Q: What does rev-vdW-DF2 give for 4H-SnS2 (space group P63mc)?
A: The cell volume per atom is 23.1 Å^3/atom.

Task: estimate the r2SCAN result for AlCu₂Ti (space group No. 225).
Answer: cell volume per atom 13.4 Å^3/atom
When AlCu2Ti (Fm-3m) is measured, the volume is 13.66 Å³/atom (diffraction).

Q: What does mBEEF give for AgCu₃ (space group No. 139)?
A: The cell volume per atom is 12.9 Å^3/atom.

Task: estimate the r2SCAN result for Bi₂Ti₂Sr₂OF₂ (space group No. 139).
Answer: cell volume per atom 20.3 Å^3/atom

Task: estimate the HSE06 result for ZnGaAsS (space group R3m) (+1.6% biaxial strain in the (0001) plane).
Answer: cell volume per atom 22.1 Å^3/atom

Task: estimate the LDA result for Li2Al2SeTe3 (space group C2).
Answer: cell volume per atom 27.0 Å^3/atom

Q: What does MACE-MPA-0 (machine-learned potential) give for Os₂Sc (space group No. 227)?
A: The cell volume per atom is 16.9 Å^3/atom.

Q: What does PBEsol give for NbIr₂VO₈ (space group No. 35)?
A: The cell volume per atom is 10.7 Å^3/atom.

Task: estimate the PET-MAD-S 1.6 (machine-learned potential) result for InTlF₆ (space group No. 148).
Answer: cell volume per atom 15.0 Å^3/atom

Q: What does vdW-DF-C09 give for SbGaSeTe₂ (space group No. 160) (P = 1 GPa)?
A: The cell volume per atom is 27.0 Å^3/atom.

Task: estimate the MS0 result for ZnSn₂N (space group No. 194).
Answer: cell volume per atom 17.6 Å^3/atom

Q: What does PBEsol give for CoMnV₆ (space group No. 200)?
A: The cell volume per atom is 12.1 Å^3/atom.

Task: estimate the HSE06+D3(BJ) result for β-oxygen (space group No. 166).
Answer: cell volume per atom 18.8 Å^3/atom

Task: estimate the r2SCAN result for quaternary Heusler MnFeCoGa (space group F-43m) (+0.75% biaxial strain in the (001) plane).
Answer: cell volume per atom 11.9 Å^3/atom

Q: What does r²SCAN-L give for AlNb₄N₃ (space group No. 194)?
A: The cell volume per atom is 12.5 Å^3/atom.

Task: estimate the r2SCAN result for Al₃CuCo₄ (space group No. 166).
Answer: cell volume per atom 11.1 Å^3/atom

Task: estimate the PBEsol result for HfAlScMgO₆ (space group No. 146).
Answer: cell volume per atom 10.7 Å^3/atom

Q: What does optB88-vdW give for K2MgCl2I2 (space group I4/mmm) (at 2 GPa)?
A: The cell volume per atom is 29.2 Å^3/atom.

Q: What does SevenNet-0 (machine-learned potential) give for Sc₃InO₆ (space group No. 8)?
A: The cell volume per atom is 12.7 Å^3/atom.

Q: What does TM give for InAgSeTe (space group No. 160) (+1.2% isotropic strain within the (0001) plane)?
A: The cell volume per atom is 30.9 Å^3/atom.

Task: estimate the HSE06 result for LiAg₂SbS₄ (space group No. 121).
Answer: cell volume per atom 23.8 Å^3/atom

Q: What does EAM (force field) give for Cu₂Pt₃Mo (space group No. 123) (+0.5% isotropic strain within the (001) plane)?
A: The cell volume per atom is 13.8 Å^3/atom.

Q: What does r2SCAN give for ZnHg₂MgSe₄ (space group No. 160)?
A: The cell volume per atom is 27.0 Å^3/atom.

Q: What does LDA give for MnBaSb₂ (space group No. 129)?
A: The cell volume per atom is 27.6 Å^3/atom.
As measured, MnBaSb2 (I4/mmm) has a volume of 31.22 Å³/atom (diffraction).

Q: What does r2SCAN give for USSe (space group Pnma) (+1.5% uniaxial strain along [100])?
A: The cell volume per atom is 22.4 Å^3/atom.

Task: estimate the r2SCAN result for Al₂K₂O₂TeS (space group No. 25).
Answer: cell volume per atom 22.2 Å^3/atom

Task: estimate the PBEsol result for InPd (space group No. 221) (-1.5% isotropic strain within the (111) plane).
Answer: cell volume per atom 16.8 Å^3/atom

Q: What does PBEsol give for Mn₃CdSe₂Te₂ (space group No. 160) (remark: not the ground state)?
A: The cell volume per atom is 28.2 Å^3/atom.

Q: What does MEAM (force field) give for Pd₃V₂ (space group No. 139) (uniaxial [110] strain of +3%)?
A: The cell volume per atom is 14.6 Å^3/atom.

Q: What does PBEsol give for Pb₄Na₂Rb₂SbAs₃ (space group No. 8) (-1% isotropic strain within the (001) plane)?
A: The cell volume per atom is 31.9 Å^3/atom.

Task: estimate the r²SCAN+D3(BJ) result for C₁₂H₄I₄O₂S₄ (space group No. 2) (P = 1.5 GPa).
Answer: cell volume per atom 15.5 Å^3/atom
When C12H4I4O2S4 (P-1) at ambient pressure is measured, the volume is 17.76 Å³/atom (300 K, diffraction).

Task: estimate the r2SCAN result for CsSnF3 (space group R3c).
Answer: cell volume per atom 22.8 Å^3/atom
In experiments on CsSnF3 (P21/c), the volume is 22.72 Å³/atom (296 K, diffraction).